Calculated properties

cotunnite (lead dichloride) (space group Pnma, #62) by BLYP -> calculated band gap 3.04 eV; vs measured: band gap = 4.86 eV (probably a direct gap, at an unstated temperature, from optical spectra, on microcrystals embedded in NaCl)